We ran PBE on tetragonal Mn6RuPtC2 in P4/mmm (remark: doubtful) and found that its magnetic moment is 0.86 Bohr magnetons per atom.
We ran HSE06@PBE on tetragonal WSe3 in P4/ncc and found that its theoretical E_gap is 0.82 eV.
When TaVN2 in P-6m2 (-1.2% biaxial strain in the (10-10) plane) is calculated with PBEsol (remark: doubtful), the D(E) averaged from about 0.2 eV below to about 0.2 eV above E_F is 0.100 states/eV per atom.
When β-Si3N4 in P6_3/m (at 7.5 GPa) is calculated with MACE-MPA-0 (machine-learned potential), the atomic volume is 10.3 Å3/atom. As measured, Si3N4 (P63/m) at ambient pressure has a volume of 10.39 Å³/atom (150 K, diffraction).